{"compound": "Y2Al3SnSi", "space_group": "Cm", "system": "(010) surface, 6.2 Å film", "method": "r²SCAN", "remark": "doubtful: it includes the strain energy of another functional's geometry", "surface formation energy [J/m^2]": 1.1}
{"compound": "wurtzite beryllium telluride", "space_group": "P6_3mc, no. 186", "system": "neutral vacancy on the Be sublattice (V_{Be}), 48-atom cell, Be-rich", "method": "AM05", "remark": "doubtful: it includes the strain energy of another functional's geometry", "formation energy E_f [eV]": 2.0}
{"compound": "zinc-blende gallium antimonide", "space_group": "F-43m, no. 216", "measured": "band gap = 0.67 eV (zincblende, 300 K)", "method": "WC", "remark": "doubtful: so small a gap may close between the k-points", "calculated band gap Eg [eV]": 0.0}
{"compound": "cubic aluminum nitride", "space_group": "F-43m, no. 216", "measured": "AlN (P63mc): volume = 10.43 Å³/atom (diffraction)", "method": "rev-vdW-DF2", "average volume per atom [A^3/atom]": 11}
{"compound": "SnGe2SeTe2", "space_group": "P3m1, no. 156", "system": "(11-20)-oriented surface, 6.3 Å film", "method": "PBE0@PBE", "calculated band gap Eg [eV]": 1.3}
{"compound": "orthorhombic platinum silicide", "system": "(001)-oriented surface, 14.8 Å film", "method": "PET-OMat-S (machine-learned potential)", "surface formation energy [J/m^2]": 1.4}
{"compound": "alpha-cadmium sulfate", "system": "(100)-oriented surface, 9.8 Å film", "method": "PBE+D3", "remark": "doubtful: it includes the strain energy of another functional's geometry", "surface formation energy [J/m^2]": 0.5}
{"compound": "TiCd intermetallic", "space_group": "P4/nmm, no. 129", "measured": "volume = 18.88 Å³/atom (diffraction)", "method": "GGA-PBEsol", "average volume per atom [A^3/atom]": 18}
{"compound": "4H-tin disulfide", "measured": "band gap = 2.22 eV (4-layer polytype, optical absorption)", "method": "HSE06@PBE", "calculated band gap Eg [eV]": 1.9}
{"compound": "Mg2ZnO3 (magnesium zinc oxide)", "space_group": "P3m1, no. 156", "system": "Al on the Mg site (Al_{Mg}) (site 3 of 4), 25% Al", "method": "LDA", "calculated E_gap (HOMO-LUMO) [eV]": 0.000}
{"compound": "ordered AlP0.5Sb0.5", "space_group": "R3m, no. 160", "system": "(11-20)-oriented surface, 8.3 Å film", "method": "HSE06@PBE", "CBM depth below vacuum [eV]": 3.9}
{"compound": "InGaAsSb", "space_group": "P3m1, no. 156", "method": "LDA", "a [Å]": 4.253, "lattice parameter c [Å]": 7.087}